{"formula": "GeSb2STe3", "case": "nanosheet", "xc": "PBEsol", "remark": "doubtful", "electron affinity [eV]": 4.06}
{"formula": "orthorhombic Mg3Ti2O7", "sg": "Cmc21, No. 36", "xc": "r²SCAN", "lattice constant a [Å]": 17.73, "lattice constant b [Å]": 5.130, "lattice constant c [Å]": 5.310}
{"formula": "delafossite AgAlO2", "sg": "R-3m, No. 166", "case": "Sc replacing Al, 1 of 7 replaced", "xc": "PBE", "calculated widest gap near the Fermi level [eV]": 1.536, "calculated gap between filled and empty levels [eV]": 1.536, "measured": "undoped AgAlO2 (3-layer polytype, R-3m): band gap 3.2 eV (powder, diffuse reflectance)"}
{"formula": "orthorhombic MgSn2Ge3O6", "sg": "Pmm2, No. 25", "xc": "r2SCAN+rVV10", "remark": "doubtful: the cell and its end members may not have kept one structure", "energy of mixing from MgSn5O6 and MgGe5O6 in the Pmm2 structure [meV/atom]": 24.72}
{"formula": "Ag2SbPS6", "sg": "Cm", "xc": "r²SCAN", "density [g/cm³]": 3.970, "mean distance to the nearest neighbour [Å]": 2.228, "lattice constant a [Å]": 11.78, "lattice constant b [Å]": 7.141, "lattice constant c [Å]": 6.853, "β of the conventional cell [°]": 125.6}
{"formula": "rhombohedral ordered Ga0.5Al0.5Sb (11-20)", "sg": "R3m, No. 160", "case": "film 8.7 angstroms in thickness", "xc": "PBE", "ionization potential [eV]": 4.54}
{"formula": "tetragonal HfO2 (100)", "case": "film 21.6 angstroms in thickness", "xc": "rev-vdW-DF2", "calculated smallest direct gap [eV]": 3.723, "measured": "bulk HfO2 (monoclinic, P21/c): smallest direct gap 5.61 eV (powder, 300 K, diffuse reflectance)"}
{"formula": "rhombohedral VGe2Sb", "sg": "R3m, No. 160", "xc": "PBEsol", "lattice constant a [Å]": 3.633, "lattice constant c [Å]": 20.09, "density [g/cm³]": 6.895, "mean distance to the nearest neighbour [Å]": 2.571, "shortest distance between two atoms [Å]": 2.519}
{"formula": "hexagonal TaMoS4", "sg": "P-6m2, No. 187", "xc": "r²SCAN", "density of states within about 0.4 eV of the Fermi level [states/eV per atom]": 0.316}
{"formula": "tetragonal BaFe2As2 (101)", "sg": "I4/mmm, No. 139", "case": "film 3.8 angstroms in thickness", "xc": "PBE", "remark": "doubtful", "density of states within about 0.2 eV of the Fermi level [states/eV per atom]": 0.972}
{"formula": "cubic perovskite CsCdF3", "sg": "Pm-3m", "case": "O substituting for F, 4.17% O", "xc": "PBEsol", "lattice constant a [Å]": 4.468, "mean distance from the doped site to its 2 nearest neighbours [Å]": 2.209, "change in volume per atom [%]": 0.047}
{"formula": "wurtzite MgSe", "sg": "P63mc, No. 186", "case": "neutral Se vacancy, Mg-rich environment, 36 atoms per supercell", "xc": "PET-OMat-S (machine-learned potential)", "formation energy [eV]": 1.51}